DFT results

TiRu2P2 (space group I4/mmm) | TM | ΔEf -0.7 eV/atom
CaPtBr6 (space group R-3) | PET-OMat-S (machine-learned potential) | elastic stiffness coefficient c44 13.51 GPa | Hill-averaged Poisson ratio 0.272 | longitudinal acoustic velocity (polycrystalline average) 2.597 km/s | polycrystalline shear wave velocity 1.453 km/s | Debye temperature ΘD from the average sound velocity 154.5 K
TlGaSSe (space group P6_3mc), +3.6% (0001) biaxial strain | r2SCAN+D3(BJ) | strain energy 17.20 meV atom⁻¹ | average in-plane stress (tensile positive) 2.780 GPa
Sc3InAl2N6 (space group P3m1) | HSE06 | calculated energy gap 1.6 eV
TiNb2CoIr2Al6 (space group Cmmm) | HSE06 | density of electronic states g(E) within roughly 0.4 eV on either side of the Fermi level 0.281 states/eV per atom | enthalpy of mixing ΔH_mix from the Cmmm end members Ti3CoIr2Al6 and Nb3CoIr2Al6 -15.91 meV atom⁻¹
stannite-type CZGSe, under uniaxial strain of -2.4% in the [100] direction | HSE06 | calculated energy gap 0.9 eV; vs expt.: unstrained Cu2ZnGeSe4 (phase not stated): band gap 1.63 eV (direct)
Ba2SrTiSn2O9 (space group P-3m1) | r2SCAN (remark: doubtful: the cell and its end members may not have kept one structure) | enthalpy of mixing ΔH_mix from the P-3m1 end members Ba3TiSn2O9 and Sr3TiSn2O9 3.409 meV atom⁻¹
Sc4CSe3 (space group Cmmm) | MACE-MPA-0 (machine-learned potential) | ΔEf -1.4 eV/atom
SrAg2Si2 (space group I4/mmm), on the lattice of SrAg2Zn2 | PBEsol | density of electronic states g(E) within roughly 0.2 eV on either side of the Fermi level 0.332 states/eV per atom | direction-averaged Drude plasma frequency 5.367 eV | basal-plane Drude plasma energy ħω_p 4.884 eV | unscreened plasma frequency along c 6.221 eV | ρ0λ averaged over transport directions 14.35 10⁻¹⁶ Ω m² | in-plane ρ0 × λ (⊥ c) 17.02 10⁻¹⁶ Ω m²
Mo3NbN4 (space group I4/mmm) | PET-OMAD-S (machine-learned potential) | lowest optical-branch frequency at the BZ center (negative for an imaginary mode) -395.2 cm⁻¹
lithium peroxide (space group P4_2/mnm), under biaxial strain of -3% in the (001) plane, other dimensions fixed | LDA | calculated energy gap 3.2 eV; vs expt.: unstrained LiO (P63/mmc): optical gap 3.0 eV (powder, 295 K, UV/Vis diffuse reflectance)
PdCuIn4 (space group P4/mmm) | HSE06 | calculated energy gap 0.0 eV
LuScCu2O2Te2 (space group P4mm) | PBEsol | average volume per atom 17 Å3/atom
ZnTiO3 (space group Cmc21) | r2SCAN | ρ 5.080 g/cc | mean nearest-neighbor separation 1.890 Å | unit-cell parameter a 3.021 Å | b-axis length 13.71 Å | c 5.093 Å | shortest distance between zinc and a neighbouring atom 1.912 Å; vs expt.: ZnTiO3 (R-3): density 5.16 g/cm³
alpha-Ta2C (space group P-3m1) | PBEsol | ρλ product along [001] 19.89 10⁻¹⁶ Ω m²
LuScGe2 (space group Amm2) | AM05 | density of electronic states g(E) within roughly 0.2 eV on either side of the Fermi level 0.466 states/eV per atom | ⟨vF⟩ 4.919 10⁵ m/s